[DFT (PBE)] ordered Hf₀.₅Ti₀.₅O₂ (P4/mmm) (remark: doubtful: it includes the strain energy of another functional's geometry): formation energy = -3.11 eV/atom [experiment: HfTiO4 (orthorhombic alpha-PbO2 type, disordered, Pbcn): formation enthalpy -2034 kJ/mol (powder, 298 K, oxide-melt solution calorimetry with tabulated oxide enthalpies)]
[DFT (PBE)] BaSrHfPbO6 (F-43m) (remark: doubtful: it includes the strain energy of another functional's geometry): formation energy = -2.50 eV/atom
[rev-vdW-DF2] AlB₂As₃ (Fmm2): formation energy = 0.43 eV/atom
[DFT (PBE)] ordered CdS₀.₅Se₀.₂₅Te₀.₂₅ (I-4m2): formation energy = -0.40 eV/atom
[PW91] La₂CdGeO₆ (P4/mmm) (remark: doubtful: it includes the strain energy of another functional's geometry): formation energy = -2.18 eV/atom
[PET-OMat-S (machine-learned potential)] BaCd₂P₂ (P-3m1): formation energy = -0.59 eV/atom
[RPBE] Hf₂Pd (I4/mmm): formation energy = -0.51 eV/atom
[DFT (PBE)] YGa₂AlO₆ (Cm) (remark: doubtful: it includes the strain energy of another functional's geometry): formation energy = -2.50 eV/atom
[DFT (PBE)] Li₂Mg₃As₂Te (P4/mmm): formation energy = -0.56 eV/atom
[DFT (r2SCAN)] NbCo₆Ge₆ (P6/mmm) (remark: doubtful: it includes the strain energy of another functional's geometry): formation energy = -0.11 eV/atom
[DFT (PBEsol)] HgSO4 (Pmn21): formation energy = -1.10 eV/atom [experiment: formation enthalpy -707.4 kJ/mol (powder, standard thermochemical table)]
[DFT (PBEsol)] TaMoN₂ (P4/mmm): formation energy = -0.70 eV/atom
[DFT (PBE)] Li₇Er₂V₃ (P2/m): formation energy = 0.40 eV/atom
[DFT (PBE)] Bi₂RuCoO₆ (P4/mmm) (remark: doubtful: it includes the strain energy of another functional's geometry): formation energy = -0.83 eV/atom
[DFT (PBEsol)] SnGe2SiO8 (Immm): formation energy = -1.97 eV/atom
[DFT-LDA] Ca₄GeBr₄ (P-43m): formation energy = -1.55 eV/atom
[DFT (r2SCAN)] cubic lead titanate (Pm-3m), initialized in Pm-3m symmetry: formation energy = -2.52 eV/atom [experiment: PbTiO3 (macedonite, P4mm): formation enthalpy -1198.7 kJ/mol (298.15 K)]
[PBE+D4] In₂AlP₂As (P3m1): formation energy = -0.27 eV/atom
[DFT (PBEsol)] SrCuOTe (Cmcm): formation energy = -1.10 eV/atom
[MACE-MPA-0 (machine-learned potential)] ordered Ba₀.₅Ca₀.₅TiO₃ (P4mm): formation energy = -3.23 eV/atom
[DFT (PBE)] SrPCl (I4mm) (remark: doubtful: it includes the strain energy of another functional's geometry): formation energy = -0.89 eV/atom
[rSCAN] EuGe2-type CaSi2 (P-3m1) (remark: doubtful: it includes the strain energy of another functional's geometry): formation energy = -0.40 eV/atom [experiment: CaSi2 (C12, R-3m): formation enthalpy -151 kJ/mol (298 K)]
[DFT (PBE)] Hf₅C₅O₂ (C2/m): formation energy = -1.27 eV/atom
[DFT (PBE)] TaReSe₄ (P-6m2) (remark: doubtful: it includes the strain energy of another functional's geometry): formation energy = -0.45 eV/atom
[DFT (r2SCAN)] Ga₄PNSb₂ (I-4) (remark: doubtful: it includes the strain energy of another functional's geometry): formation energy = -0.21 eV/atom
[DFT (PBE)] Zr₃TaFe₂B (Fd-3m): formation energy = -0.19 eV/atom
[SevenNet-0+D3(BJ) (machine-learned potential)] RbLiS2 (P3m1): formation energy = -0.91 eV/atom
[DFT (PBE)] Sr₂HfRuO₆ (P4/mmm): formation energy = -2.52 eV/atom
[DFT-LDA] K₃ScCl₆ (Fm-3m) (remark: doubtful: it includes the strain energy of another functional's geometry): formation energy = -2.31 eV/atom
[WC] Ca₄ZnBi (P4mm) (remark: doubtful: it includes the strain energy of another functional's geometry): formation energy = -0.42 eV/atom
[optB88-vdW] Sc₂Ge₂Te₅ (P-3m1): formation energy = -0.75 eV/atom
[DFT (PBE)] BaCaZr2O6 (P4/mmm): formation energy = -3.22 eV/atom